First-principles data

Task: estimate the TM result for InTeS (Cmcm).
Answer: DOS near E_F (about ±0.2 eV) 0.220 states/eV per atom

Task: estimate the MS-B86bl result for orthorhombic TaMoIr2 (Cmmm).
Answer: DOS near E_F (about ±0.2 eV) 0.728 states/eV per atom and mean magnitude of the group velocity on the Fermi surface 5.423 10⁵ m/s

Task: estimate the TM result for monoclinic VTiCN (P2/m).
Answer: DOS near E_F (about ±0.2 eV) 0.412 states/eV per atom

Q: What does SCAN+rVV10 give for tetragonal Mg4Pd3In (P4/mmm) (cell parameters taken from Mg4Ag3In)?
A: The DOS near E_F (about ±0.2 eV) is 0.351 states/eV per atom.

Task: estimate the r2SCAN+rVV10 result for trigonal Fe2Co3Ge (P-3m1).
Answer: DOS near E_F (about ±0.2 eV) 0.227 states/eV per atom, spin polarisation of the electronic states near the Fermi level 29.94 % and largest atomic spin magnetic moment 3.143 μB

Q: What does HLE17 give for rhombohedral InCrO2 (R-3m) ((11-20)-plane biaxial strain: +1.5%, cell clamped out of plane)?
A: The DOS near E_F (about ±0.2 eV) is 0.085 states/eV per atom and the largest atomic spin magnetic moment is 3.079 μB.

Task: estimate the r2SCAN meta-GGA result for orthorhombic Ru2CoAl3 (Cmmm).
Answer: DOS near E_F (about ±0.2 eV) 0.690 states/eV per atom

Q: What does r2SCAN meta-GGA give for rutile RuO2 (applied [110]–[001] shear of +3.6%) (remark: doubtful: the average over energy may be far from the value at the Fermi level itself, and can even change the other way)?
A: The DOS near E_F (about ±0.2 eV) is 0.511 states/eV per atom.

Q: What does HSE06 hybrid DFT give for orthorhombic V2Rh3 (Immm) (12 GPa)?
A: The DOS near E_F (about ±0.2 eV) is 0.652 states/eV per atom.

Q: What does r2SCAN meta-GGA give for tetragonal ordered Hf0.5Ti0.5Al3 (P4/mmm)?
A: The DOS near E_F (about ±0.2 eV) is 0.520 states/eV per atom.

Task: estimate the DFT (PBEsol) result for NbTa4 (I4/mmm).
Answer: DOS near E_F (about ±0.2 eV) 1.339 states/eV per atom, shear modulus (VRH average) 60.51 GPa, VRH Young's modulus 165.1 GPa, elastic stiffness coefficient c11 282.1 GPa, elastic stiffness coefficient c12 159.8 GPa and elastic stiffness coefficient c13 165.5 GPa

Q: What does HSE06 hybrid DFT give for InSnSb (P63mc) (remark: doubtful)?
A: The DOS near E_F (about ±0.2 eV) is 0.348 states/eV per atom.

Task: estimate the SCAN result for orthorhombic ordered Sn0.5Ge0.25Si0.25 (Pmm2) (0.5 GPa).
Answer: DOS near E_F (about ±0.2 eV) 0.044 states/eV per atom

Task: estimate the DFT-LDA result for tetragonal LaCuIn3 (I4mm).
Answer: DOS near E_F (about ±0.2 eV) 0.322 states/eV per atom

Task: estimate the HSE06 hybrid DFT result for Cu3Au-type Mn3Ge.
Answer: DOS near E_F (about ±0.2 eV) 0.576 states/eV per atom, spin polarisation of the electronic states near the Fermi level -53.82 % and largest atomic spin magnetic moment 4.334 μB
When it is measured, the ordered moment is 0.87 μB (powder, for Mn, saturation magnetisation per Mn).

Q: What does HSE12s give for BaCu3Si (R3m)?
A: The DOS near E_F (about ±0.2 eV) is 0.271 states/eV per atom.

Q: What does r2SCAN meta-GGA give for cubic Y2PtPd (Fm-3m)?
A: The DOS near E_F (about ±0.2 eV) is 0.536 states/eV per atom, the mean magnitude of the group velocity on the Fermi surface is 7.021 10⁵ m/s, the directionally averaged bare plasma frequency is 6.014 eV and the ρ_0λ averaged over transport directions is 10.20 10⁻¹⁶ Ω m².

Q: What does HSE12s give for trigonal Y3PdIn2 (P-3m1)?
A: The DOS near E_F (about ±0.2 eV) is 0.527 states/eV per atom.

Task: estimate the optB88-vdW result for trigonal NiCuSb2 (P-3m1) ((11-20)-plane biaxial strain: +2%, cell clamped out of plane).
Answer: DOS near E_F (about ±0.2 eV) 0.387 states/eV per atom and mean magnitude of the group velocity on the Fermi surface 7.224 10⁵ m/s

Q: What does HSE06 hybrid DFT give for monoclinic Sc4NbTe4 (C2/m)?
A: The DOS near E_F (about ±0.2 eV) is 0.445 states/eV per atom.

Task: estimate the rev-vdW-DF2 result for K6Zn3O (C2/m).
Answer: DOS near E_F (about ±0.2 eV) 0.439 states/eV per atom

Q: What does SCAN give for tetragonal Sc3TiZn4 (P4/mmm)?
A: The DOS near E_F (about ±0.2 eV) is 0.783 states/eV per atom.

Q: What does MS-B86bl give for tetragonal MgTiZr2C (P4/mmm)?
A: The DOS near E_F (about ±0.2 eV) is 0.588 states/eV per atom.

Q: What does optB86b-vdW give for cubic Fe3In (Pm-3m)?
A: The DOS near E_F (about ±0.2 eV) is 0.514 states/eV per atom, the mean magnitude of the group velocity on the Fermi surface is 3.108 10⁵ m/s, the spin polarisation of the electronic states near the Fermi level is -57.05 % and the largest atomic spin magnetic moment is 2.374 μB.